Computed values

| compound | space group | system | functional | remark | result | observed |
|---|---|---|---|---|---|---|
| InGa2AlSb2As2 | Cm | - | DFT-PBEsol | doubtful: the gap is so narrow that the bands may be crossed or inverted | theoretical smallest direct gap 0.120 eV | - |
| ordered Cd0.25Hg0.25Zn0.5Se | P-42m | same cell size and shape as CdHgZn2S4 | DD-RSH-CAM | - | theoretical smallest direct gap 2.073 eV | - |
| ordered MoSe1.5Te0.5 | P-6m2 | - | TPSSh | - | theoretical smallest direct gap 1.006 eV | MoSe1.5Te0.5 (alloy, P63/mmc): optical gap = 1.42 eV (1 layer, photoluminescence peak) |
| ordered Rb0.5Na0.5ZnSb | P-3m1 | same cell size and shape as RbNaZn2As2 | TASK | - | theoretical smallest direct gap 2.285 eV | - |
| Pb2CdSn2S5 | R-3m | (0001) plane strained biaxially by +1.5%, remaining dimensions unchanged | r2SCAN+rVV10 | - | theoretical smallest direct gap 0.455 eV | - |
| BaTeF6 | Fm-3m | - | DFT (r2SCAN) | - | theoretical smallest direct gap 4.831 eV | - |
| LiBeSb | F-43m | - | MS0 | - | theoretical smallest direct gap 2.227 eV | - |
| K2TlAsCl6 | R3 | +1.6% biaxial strain in the (11-20) plane, other dimensions held | DD-RSH-CAM | doubtful: the cells may differ in a second way, such as a distortion that only some of them made, so their differences needn't come from the stated change | theoretical smallest direct gap 4.441 eV | - |
| Mg2CdHg4Te7 | R3m | - | hybrid DFT (HSE06) | - | theoretical smallest direct gap 0.608 eV | - |
| In2TeS | Pmn21 | +2% uniaxial strain along [001] | hybrid DFT (HSE06) | - | theoretical smallest direct gap 1.911 eV | - |
| Cs2PtCl2Br2 | Pmm2 | -1% (001) biaxial strain | HISS | - | theoretical smallest direct gap 4.119 eV; strain energy 0.570 meV atom⁻¹; mean in-plane normal stress in the tension-positive convention -0.230 GPa | - |
| orthorhombic SiS2 | Ibam | ε_[010] = -2.25%, uniaxial | DD-PBE0 | - | theoretical smallest direct gap 4.836 eV | - |
| ordered PbMgS1.5Se0.5 | Pmm2 | - | hybrid DFT (HSE06) | - | theoretical smallest direct gap 1.438 eV | - |
| MgAgAs-type ScAuSn | - | ε_[001] = -2%, uniaxial | DFT-PBEsol | doubtful: the gap is so narrow that the bands may be crossed or inverted | theoretical smallest direct gap 1.320 eV | - |
| Ga5P3AsSb | R3m | - | GW (G0W0 from r2SCAN) | - | theoretical smallest direct gap 0.817 eV | - |
| Mg3SSe2 | Immm | - | DFT (LDA) | - | theoretical smallest direct gap 1.833 eV | - |
| Ga3PAs2 | P3m1 | - | SCAN | - | theoretical smallest direct gap 1.066 eV | - |
| PbSn3Se4 | Cmmm | - | CAM-B3LYP | - | theoretical smallest direct gap 2.259 eV | - |
| ordered Mg0.5Cd0.25Zn0.25Te | Amm2 | - | r2SCAN-L | - | theoretical smallest direct gap 1.764 eV | - |
| GaTeCl | P21/m | - | DD-PBE0 | - | theoretical smallest direct gap 2.492 eV | - |
| ordered Cs2Si0.5Ge0.5S3 | Cm | external pressure of 2 GPa | MVS | - | theoretical smallest direct gap 3.453 eV | - |
| HfTiN2O | I4mm | (110) plane strained biaxially by +1.6%, remaining dimensions unchanged | HSE12 | - | theoretical smallest direct gap 2.827 eV | - |
| ordered K0.5Na0.5CaIBr2 | Amm2 | - | TPSSh | - | theoretical smallest direct gap 4.475 eV | - |
| RbLiHgTe | F-43m | - | hybrid DFT (HSE06) | - | theoretical smallest direct gap 1.934 eV | - |
| AgSbO2 | C2/c | - | hybrid DFT (HSE06) | - | theoretical smallest direct gap 2.405 eV | - |
| Ba3SnS4 | Pmm2 | external pressure of 6 GPa | DFT (r2SCAN) | - | theoretical smallest direct gap 1.441 eV | - |
| BaPdO3 | P6_322 | same cell size and shape as CaPdO3 | DD-PBE0 | - | theoretical smallest direct gap 3.519 eV | - |
| 15R-ZnS | - | - | DFT (r2SCAN) | - | theoretical smallest direct gap 2.776 eV | ZnS (sphalerite, F-43m): band gap = 3.6 eV (at Γ) |
| TiS | I4_1md | - | GFN1-xTB (tight binding) | doubtful: the gap is so narrow that the bands may be crossed or inverted | theoretical smallest direct gap 0.043 eV | - |
| ZrO2 | P4_2/nmc | -2% (100) biaxial strain | GW (G0W0 from PBEsol) | - | theoretical smallest direct gap 5.655 eV | ZrO2 (tetragonal, P42/nmc): smallest direct gap = 5.87 eV (film, nanostructure, 5 nm layers in Al2O3 nanolaminate, Al2O3 absorption subtracted, optical transmission and reflection) |
| In2Ga5P3As4 | R3m | - | HISS | - | theoretical smallest direct gap 1.740 eV | - |
| RbK2OCl | P4/mbm | - | DFT (LDA) | - | theoretical smallest direct gap 0.767 eV | - |